Calculated properties

MACE-MPA-0 (machine-learned potential) predicts that rock salt GaN has an average volume per atom of 9.7 Å³ per atom. Measurements on GaN (P63mc) find a volume of 11.52 Å³/atom (diffraction).
GGA-PBEsol predicts that LuNbO4 in P2/c has an average volume per atom of 11.7 Å³ per atom.
MACE-MPA-0 (machine-learned potential) gives Y$_2$AlGaO$_6$ in R3 an average volume per atom of 11.0 Å³ per atom.
rev-vdW-DF2 gives PdBr2 in R-3m an average volume per atom of 23.7 Å³ per atom. When PdBr2 (C2/c) is measured, the volume is 27.39 Å³/atom (diffraction).